Benchmark for UCo2Ge2 (I4/mmm)

### Volume
| source | value | notes |
|---|---|---|
| rVV10 | 16.25 Å³/atom | calculated |
| DFT (PBEsol) | 15.12 Å³/atom | calculated |
| PET-OMat-S (machine-learned potential) | 15.7 Å³/atom | calculated |
| DFT-LDA | 14.83 Å³/atom | calculated |
| SevenNet-l3i5 (machine-learned potential) | 15.76 Å³/atom | calculated |
| DFT (r2SCAN) | 16.02 Å³/atom | calculated |
| lab | 15.81 Å³/atom | diffraction |

### Lattice constant a
| source | value | notes |
|---|---|---|
| DFT (PBEsol) | 3.966 Å | calculated |
| lab | 4.008 Å | diffraction |
| lab | 4.01 Å | LT, ThCr2Si2 type |

### Lattice constant c
| source | value | notes |
|---|---|---|
| DFT (PBEsol) | 9.614 Å | calculated |
| lab | 9.842 Å | diffraction |
| lab | 9.878 Å | LT, ThCr2Si2 type |